Simulation summary

formula & symmetry & method & remark & result & measured \\
\hline
NbSe$_2$Cl$_2$ & C2/m & HSE & - & theoretical smallest valence-to-conduction band separation at the same k-point 1.59 eV & - \\
BiCl$_3$ & R$\bar{3}$ & HSE06+D3 & - & theoretical smallest valence-to-conduction band separation at the same k-point 4.13 eV; density ρ 4.32 g/cc; decomposition energy ΔE$_d$ (compound minus competing phases) 25 meV per atom & BiCl3 (Pna21): density = 4.75 g/cm³ (given as specific gravity) \\
scheelite-type ReAgO$_4$ & - & HSE & - & theoretical smallest valence-to-conduction band separation at the same k-point 3.73 eV & - \\
ordered In$_{0.5}$Ga$_{0.5}$OCl & P2/c & HSE & - & theoretical smallest valence-to-conduction band separation at the same k-point 4.62 eV & - \\
Ga$_2$BaSiTe$_6$ & C2/c & HSE & - & theoretical smallest valence-to-conduction band separation at the same k-point 0.89 eV & - \\
monoclinic AlGaO$_3$ & C2/m & HSE & - & theoretical smallest valence-to-conduction band separation at the same k-point 5.18 eV; theoretical SOC-corrected band gap 5.11 eV & AlGaO3 (alloy, R-3c): band gap = 6.45 eV (film, XPS energy-loss onset) \\
Cs$_2$TeI$_4$ & P4/mmm & HSE & - & theoretical smallest valence-to-conduction band separation at the same k-point 1.98 eV & - \\
Sr3BN3 & P4/mmm & HSE & - & theoretical smallest valence-to-conduction band separation at the same k-point 1.34 eV & - \\
PbLi$_2$F$_6$ & R$\bar{3}$ & HSE & - & theoretical smallest valence-to-conduction band separation at the same k-point 5.29 eV & - \\
Hg$_4$BiS$_2$Cl$_5$ & P2$_1$ & HSE06+D3 & - & theoretical smallest valence-to-conduction band separation at the same k-point 3.34 eV; density ρ 6.25 g/cc; decomposition energy ΔE$_d$ (compound minus competing phases) -1 meV per atom & band gap = 2.52 eV (powder, diffuse reflectance) \\
Li3MgAlTe2Se2 & P21/c & r2SCAN+rVV10 & - & theoretical smallest valence-to-conduction band separation at the same k-point 3.01 eV & - \\
Zn2ZrON2 & P3m1 & HSE06+D3 & - & theoretical smallest valence-to-conduction band separation at the same k-point 2.17 eV; density ρ 6.12 g/cc & - \\
Sc$_2$O$_2$S & P6$_3$/mmc & HSE & - & theoretical smallest valence-to-conduction band separation at the same k-point 3.78 eV & - \\
Tl$_3$SeBr & Pnma & HSE06+D3 & - & theoretical smallest valence-to-conduction band separation at the same k-point 1.58 eV; density ρ 8.28 g/cc; decomposition energy ΔE$_d$ (compound minus competing phases) 31 meV per atom & - \\
ordered Ba$_{0.75}$Sr$_{0.25}$O & Pm$\bar{3}$m & HSE & - & theoretical smallest valence-to-conduction band separation at the same k-point 3.46 eV & - \\
UHgO$_4$ & Cmmm & HSE & - & theoretical smallest valence-to-conduction band separation at the same k-point 3.71 eV & - \\
CdBrCl & Pna21 & HSE & - & theoretical smallest valence-to-conduction band separation at the same k-point 3.24 eV & - \\
Pb$_2$BO$_3$I & P321 & HSE06+D3 & - & theoretical smallest valence-to-conduction band separation at the same k-point 4.03 eV; density ρ 6.53 g/cc; decomposition energy ΔE$_d$ (compound minus competing phases) -17 meV per atom & - \\
EuF$_2$ & Fm$\bar{3}$m & r²SCAN & - & theoretical smallest valence-to-conduction band separation at the same k-point 0.14 eV & - \\
Y$_2$Ca$_4$Se$_7$ & P$\bar{1}$ & r²SCAN & - & theoretical smallest valence-to-conduction band separation at the same k-point 2.56 eV & - \\
InHoCl$_6$ & F222 & r2SCAN+rVV10 & 4f levels left out & theoretical smallest valence-to-conduction band separation at the same k-point 4.18 eV & - \\
BiAsO$_4$ & I4$_1$/a & r²SCAN & - & theoretical smallest valence-to-conduction band separation at the same k-point 3.71 eV & - \\
AlSrLi$_3$S$_4$ & I222 & GGA-PBE & - & theoretical smallest valence-to-conduction band separation at the same k-point 3.62 eV & - \\
In$_2$CdAg$_2$S$_5$ & P2$_1$ & r²SCAN & - & theoretical smallest valence-to-conduction band separation at the same k-point 0.94 eV & - \\
TiZnLa$_2$O$_6$ & Fm$\bar{3}$m & HSE & - & theoretical smallest valence-to-conduction band separation at the same k-point 4.55 eV & TiZnLa2O6 (P21/c): band gap = 3.9 eV (powder, diffuse reflectance) \\
Be$_2$Zn$_3$Se$_5$ & C2 & HSE & - & theoretical smallest valence-to-conduction band separation at the same k-point 3.30 eV; density ρ 4.94 g/cc; decomposition energy ΔE$_d$ (compound minus competing phases) 16 meV per atom & - \\
Li2GeTeO6 & R3 & HSE & - & theoretical smallest valence-to-conduction band separation at the same k-point 5.47 eV & band gap = 4.65 eV (powder, diffuse reflectance) \\
β-K2SO4-type Cs2ZnCl4 & - & HSE & - & theoretical smallest valence-to-conduction band separation at the same k-point 6.11 eV & - \\
ordered AlTe$_{0.5}$Se$_{0.5}$ & P$\bar{3}$m1 & HSE06+D3 & - & theoretical smallest valence-to-conduction band separation at the same k-point 2.05 eV; density ρ 4.04 g/cc; decomposition energy ΔE$_d$ (compound minus competing phases) 66 meV per atom & - \\
LuCs$_3$As$_2$ & Immm & HSE & - & theoretical smallest valence-to-conduction band separation at the same k-point 0.83 eV & - \\
RbAlP2O6F2 & P-3m1 & r²SCAN & - & theoretical smallest valence-to-conduction band separation at the same k-point 5.55 eV & - \\
chalcopyrite CuBS$_2$ & - & HSE & - & theoretical smallest valence-to-conduction band separation at the same k-point 2.76 eV & optical gap = 3.61 eV (at an unstated temperature, by diffuse reflectance, on a powder) \\